DFT results

formula  theory  C33 [GPa]  C44 [GPa]  Hill-averaged Poisson ratio  isotropic aggregate V_P [km/s]  transverse sound velocity v_t of the polycrystalline aggregate [km/s]  Debye temperature (elastic) [K]  experiment
chalcopyrite zinc silicon arsenide  PBEsol  113.2  57.92  0.254  5.333  3.062  364.8  Debye temperature 347 K (calorimetric, specific heat)